{"compound": "ScVFe2", "space_group": "No. 123", "system": "(110)-oriented surface, slab thickness = 6.2 Å", "method": "DFT-r2SCAN", "remark": "doubtful", "N(E) within ~0.2 eV of EF [states/eV per atom]": 1.032, "spin polarization near the Fermi level [%]": -41.24, "maximum site-projected spin moment [μ_B]": 2.511}
{"compound": "SnSi4", "space_group": "No. 44", "system": "lead atom occupying a tin lattice site, substitution level 1/10", "method": "PBEsol0", "remark": "doubtful", "theoretical largest eigenvalue gap in the neighborhood of the Fermi level [eV]": 1.024, "theoretical HOMO-LUMO energy gap ΔEHL [eV]": 1.024}
{"compound": "Sc2Co3In", "space_group": "No. 194", "method": "DFT-HSE06", "remark": "doubtful: it relaxed to a cell whose proportions differ from the given one's by over 8%", "average volume per atom [Å³/atom]": 17}
{"compound": "Ta2O5", "space_group": "No. 59", "system": "chromium atom occupying a tantalum lattice site, 25% Cr-doped", "experiment": "undoped Ta2O5 (phase not stated): band gap = 4.0 eV", "method": "B1WC", "theoretical largest eigenvalue gap in the neighborhood of the Fermi level [eV]": 2.258, "theoretical HOMO-LUMO energy gap ΔEHL [eV]": 2.258, "total spin moment per cell [μ_B]": 1, "maximum site-projected spin moment [μ_B]": 1.059}
{"compound": "Zr2V3Ru", "space_group": "No. 194", "system": "(10-10)-oriented surface, slab thickness = 4.5 Å", "method": "DFT-PBEsol", "work function Φ [eV]": 3.6}
{"compound": "Ag9Cu", "space_group": "No. 83", "system": "(110)-oriented surface, slab thickness = 9.0 Å", "method": "SCAN+rVV10", "work function Φ [eV]": 4.3}
{"compound": "Sr8Cu7Pd", "space_group": "No. 187", "system": "pair in the far arrangement", "method": "DFT-r2SCAN", "length of lattice vector a [Å]": 8.623, "c-axis lattice parameter [Å]": 15.69, "shortest Pd–Pd distance [Å]": 4.979}
{"compound": "MgZn6Se7", "space_group": "No. 160", "method": "r2SCAN+D3(BJ)-ATM", "theoretical largest eigenvalue gap in the neighborhood of the Fermi level [eV]": 1.942, "theoretical HOMO-LUMO energy gap ΔEHL [eV]": 1.942}
{"compound": "SrPt3", "space_group": "No. 166", "method": "vdW-DF-cx", "N(E) within ~0.4 eV of EF [states/eV per atom]": 0.594}
{"compound": "In3Ga3Al2As8", "space_group": "No. 160", "method": "DFT-HSE06", "theoretical largest eigenvalue gap in the neighborhood of the Fermi level [eV]": 0.767, "theoretical HOMO-LUMO energy gap ΔEHL [eV]": 0.767}
{"compound": "LuGe2TaO8", "space_group": "I-4", "method": "r2SCAN+rVV10", "theoretical largest eigenvalue gap in the neighborhood of the Fermi level [eV]": 3.942, "theoretical HOMO-LUMO energy gap ΔEHL [eV]": 3.942}
{"compound": "InAl4N5", "space_group": "No. 82", "system": "carbon atom occupying a nitrogen lattice site (next to 3 Al and 1 In), substitution level 1/20", "method": "DFT-r2SCAN", "total spin moment per cell [μ_B]": 1, "maximum site-projected spin moment [μ_B]": 0.413}
{"compound": "Li2CdSb", "space_group": "No. 225", "system": "(110)-oriented surface, slab thickness = 9.5 Å", "method": "MS-PBEl", "N(E) within ~0.2 eV of EF [states/eV per atom]": 0.356}
{"compound": "BaSr2Zr2PbO9", "space_group": "P3m1", "method": "DFT-HSE06", "average volume per atom [Å³/atom]": 15}
{"compound": "Ga2SeS", "system": "neutral Se-on-Ga antisite (next to 1 Ga, 1 S and 2 Se) in a sheet, 32-atom cell", "method": "DFT-PBEsol", "remark": "doubtful", "ionization energy [eV]": 5.5}
{"compound": "LaAu2ZnAl", "space_group": "I-4m2", "system": "(100) surface, 6.3 Å film", "method": "DFT-r2SCAN", "work function Φ [eV]": 3.8}
{"compound": "PdNi6", "space_group": "No. 139", "method": "r2SCAN+rVV10", "N(E) within ~0.4 eV of EF [states/eV per atom]": 1.187, "spin polarization near the Fermi level [%]": -73.90, "maximum site-projected spin moment [μ_B]": 0.842}
{"compound": "PtPdNi4", "space_group": "No. 216", "system": "neutral palladium monovacancy, 24-site supercell, all Δμ = 0 relative to the elemental phases", "method": "PET-OMat-S (machine-learned potential)", "E_f [eV]": 1.8}
{"compound": "rhombohedral BaTiO3", "experiment": "volume = 12.83 Å³/atom (diffraction)", "method": "rigid-ion Morse (force field)", "remark": "doubtful", "average volume per atom [Å³/atom]": 13}
{"compound": "RbC", "space_group": "No. 62", "system": "neutral carbon monovacancy (5-fold site), periodic cell with 32 atoms", "method": "HISS", "theoretical largest eigenvalue gap in the neighborhood of the Fermi level [eV]": 1.900, "theoretical HOMO-LUMO energy gap ΔEHL [eV]": 1.900, "total spin moment per cell [μ_B]": 2, "maximum site-projected spin moment [μ_B]": 1.603}
{"compound": "Sr2Sb", "space_group": "No. 139", "system": "(100)-oriented surface, slab thickness = 7.4 Å", "method": "DFT-HSE06", "remark": "doubtful: the run may have ended in a false, metastable or unconverged electronic or spin state", "work function Φ [eV]": 2.8}
{"compound": "MgHf2Pt4Zn", "space_group": "No. 166", "system": "(10-10)-oriented surface, slab thickness = 6.5 Å", "method": "DFT-r2SCAN", "theoretical VBM–CBM gap [eV]": 0.0}
{"compound": "RhPtPd2Ga2", "space_group": "No. 26", "method": "PET-MAD-S 1.6 (machine-learned potential)", "E_f [eV per atom]": -0.6}
{"compound": "Ta4MoVC6", "space_group": "C2/m", "system": "(110) surface, 8.8 Å film", "method": "DFT (LDA)", "work function Φ [eV]": 3.8}
{"compound": "AcHO2", "space_group": "No. 11", "system": "(100)-oriented surface, slab thickness = 13.0 Å", "method": "TPSS", "CBM depth below vacuum [eV]": 1.2}
{"compound": "NiCu2Al3", "space_group": "P4/mmm", "system": "Li substituting for Cu, 1 in 8", "method": "DFT-HSE06", "substitutional energy [eV]": 0.1}
{"compound": "Mg6LaIn2", "space_group": "P4/mmm", "system": "Ga substituting for In, 1 in 8", "method": "BLYP", "substitutional energy [eV]": -0.3}
{"compound": "V4AgS8", "space_group": "No. 119", "method": "DFT-PBEsol", "E_f [eV per atom]": -0.8}
{"compound": "In2GaAlO6", "space_group": "No. 1", "system": "neutral indium monovacancy (4-fold site), periodic cell with 30 atoms", "method": "HSE06@PBE", "remark": "doubtful", "theoretical largest eigenvalue gap in the neighborhood of the Fermi level [eV]": 1.379}
{"compound": "alpha-RbN3", "experiment": "bulk modulus = 18.4 GPa (295 K, in-situ high-pressure X-ray diffraction)", "method": "PET-OMat-S (machine-learned potential)", "K0 [GPa]": 18}
{"compound": "W3MoS6Te2", "space_group": "No. 187", "system": "neutral molybdenum antisite on the tungsten site (next to 6 Te), 36-site supercell, all Δμ = 0 relative to the elemental phases", "method": "PET-OMat-S (machine-learned potential)", "remark": "doubtful: it includes the strain energy of another functional's geometry", "E_f [eV]": -0.6}
{"compound": "WMo8Pt3", "space_group": "No. 10", "system": "neutral molybdenum monovacancy (site 4 of 5), 24-site supercell, all Δμ = 0 relative to the elemental phases", "method": "DFT-PBEsol", "E_f [eV]": 2.7}